DFT results

Crystal, Space group, Case, Functional, Remark, Result, experimental value
Co1 Fe1 Mn1 Ni1, Pmmm, at the lattice parameters of FeCoPtNi, DFT-PBEsol, doubtful, spin polarisation of the electronic states near the Fermi level -19.70 %; largest on-site spin moment 2.899 μB, -
Ga1 In6 P7, R3m, -, DFT-PBEsol, -, a 4.114 Å; cell length c 70.59 Å; density 4.696 g/cm3; mean nearest-neighbor separation 2.502 Å; shortest center-to-vertex distance in the In coordination polyhedron 2.529 Å; longest In–neighbour distance in the first coordination sphere 2.552 Å, -
rhombohedral potassium metaniobate, R3m, pressurized to 2 GPa, DFT-PBEsol, -, bulk modulus 150 GPa, "KNbO3 (orthorhombic, Amm2): bulk modulus 143 GPa (300 K, isothermal, Murnaghan fit up to 12 GPa, X-ray diffraction under pressure)"
Ga1 In5 Sb6, P3m1, -, PET-OMat-S (machine-learned potential), -, elastic stiffness constant C44 16.52 GPa, -
Hg1 Mg3 S1 Te3, Pmm2, -1% strain applied along the [100] axis, DFT-PBE, -, CBM effective mass 0.16 m0, -
Cd2 In1 O2 P1, I4/mmm, -, DFT-PBE, -, mean density of states in a window of roughly ±0.2 eV centred on EF 0.108 states/eV per atom, -
Al1 La2 O6 Y1, R-3, -, SevenNet-0+D3(BJ) (machine-learned potential), -, lowest optical phonon frequency at Γ (imaginary shown as negative) 86.61 1/cm, -
vanadium trichloride, -, "sheet, +2.4% equibiaxial in-plane strain", DFT-PBE, -, mean density of states in a window of roughly ±0.2 eV centred on EF 0.683 states/eV per atom; spin polarisation of the electronic states near the Fermi level 100 %; largest on-site spin moment 1.924 μB; strain energy 3.454 meV per atom; mean in-plane 2D stress (positive = tensile) 0.868 N/m, -
K3SbTe4, I-43m, -, MACE-MPA-0 (machine-learned potential), -, bulk modulus 10 GPa, -
brookite titanium(IV) oxide, -, "+1.6% (010) biaxial strain, out-of-plane dimension fixed", DFT-PBE, -, mean nearest-neighbor separation 1.884 Å; shortest center-to-vertex distance in the O coordination polyhedron 1.862 Å; longest O–neighbour distance in the first coordination sphere 2.138 Å, -
cadmium metastannate, C2/m, biaxially strained by -2.4% in the (100) plane, MACE-MPA-0 (machine-learned potential), -, strain energy 7.276 meV per atom; mean in-plane stress σ∥ (positive = tensile) -3.601 GPa, -
B8 Fe1 W1, C2/m, -, DFT-PBE, -, density 6.754 g/cm3; mean nearest-neighbor separation 1.812 Å; a 7.387 Å; b 3.012 Å; cell length c 7.288 Å; angle between the a and c axes of the conventional cell 98.48 °, -
lutetium vanadate, P21, -, WC, doubtful: it includes the strain energy of another functional's geometry, heat of formation -2.79 eV atom⁻¹, -
carbon, Fd-3m, biaxially strained by +0.5% in the (001) plane, DFT-PBE, -, strain energy 0.937 meV per atom; mean in-plane stress σ∥ (positive = tensile) 5.623 GPa, -
C2 Hf1 Ti1, Pmmn, -, SevenNet-l3i5 (machine-learned potential), -, bulk modulus 241 GPa, -
Ba1 O6 Sr1 Zr2, Amm2, -, r2SCAN+rVV10, -, CBM effective mass 0.54 m0, -
2H-molybdenum(IV) telluride, -, +1% strain applied along the [11-20] axis, rev-vdW-DF2, -, cell volume per atom 25.8 Å3/atom, unstrained MoTe2 (P63/mmc): volume 24.96 Å³/atom (diffraction)
Ge1 Hf1 N8 Si4, F-43m, -, PET-MAD-S 1.6+D3(BJ) (machine-learned potential), -, G_Hill 143.8 GPa; Hill-averaged Young's modulus 364.4 GPa; elastic stiffness constant C11 377.8 GPa; elastic stiffness constant C12 201.3 GPa; elastic stiffness constant C44 199.6 GPa; ν_VRH 0.267, -
Ba1 Ga1 Ge1 H1, P3m1, biaxially strained by +4.5% in the (11-20) plane, DFT-PBE, -, cell volume per atom 23.3 Å3/atom, -
double perovskite strontium copper tungstate, -, -, AM05, -, largest on-site spin moment 0.446 μB, "ordered moment 0.57 μB (for Cu, 3 K, high-flux neutron powder diffraction)"
Bi1 O2 Sc1 Te1, I4mm, biaxially strained by -1% in the (110) plane, r2SCAN0, -, theoretical electronic band gap 2.13 eV, -
H1 Li2 N1, R3m, -, DFT-r2SCAN, doubtful, heat of formation -0.50 eV atom⁻¹, "H1 Li2 N1 (cubic): formation enthalpy -221 kJ/mol, or -0.573 eV/atom (298 K)"
C2 Nb1 Sb1, -, "sheet, at the lattice parameters of SbVC2", GLLB-SC, -, theoretical electronic band gap 1.35 eV, -
Cd1 Pb3 S6 Sn2, Cmmm, -, DFT-r2SCAN, "doubtful: the average over energy may be far from the value at the Fermi level itself, and can even change the other way", mean density of states in a window of roughly ±0.4 eV centred on EF 0.026 states/eV per atom, -
Ga1 In1 Te2, I222, -, HSE06@PBE, "doubtful: the step to a band edge, which was taken from another method's bands, may not hold here", theoretical electronic band gap 0.47 eV, -
CaZnSeTe, P3m1, -, MACE-MPA-0 (machine-learned potential), -, cell volume per atom 33.2 Å3/atom, -
CoRhAl4, R-3m, -, DFT-PBE, -, density 4.684 g/cm3; mean nearest-neighbor separation 2.446 Å; a 4.064 Å; cell length c 20.06 Å; mean distance d_avg of the 8 nearest atoms from the Rh site 2.543 Å, -
Hf1 S8 Ti2 V1, Pmmm, biaxially strained by +1% in the (100) plane, DFT-PBE, -, net magnetic moment μ 0.07 Bohr magnetons per atom, -
Br2 Cl1 Cs1 Pb1, P4/mmm, biaxially strained by +0.8% in the (100) plane, DFT-r2SCAN, -, cell length c 5.704 Å; density 4.370 g/cm3; mean nearest-neighbor separation 3.159 Å; shortest center-to-vertex distance in the Cl coordination polyhedron 2.852 Å; longest Cl–neighbour distance in the first coordination sphere 2.852 Å; relative change in the (100) interplanar spacing -0.219 %, -
As6 Ga5 In1, P3m1, -, GFN1-xTB (tight binding), without LO-TO splitting, maximum zone-center phonon frequency (no LO-TO splitting) 255 1/cm, -
NaLuO2, I41/amd, +0.75% biaxial strain in the (001) plane, DFT-PBE, -, strain energy 1.087 meV per atom; mean in-plane stress σ∥ (positive = tensile) 1.909 GPa, -
Al2 As4 Ga3 P1, R3m, -, DFT-PBE, -, lowest optical phonon frequency at Γ (imaginary shown as negative) 46.60 1/cm, -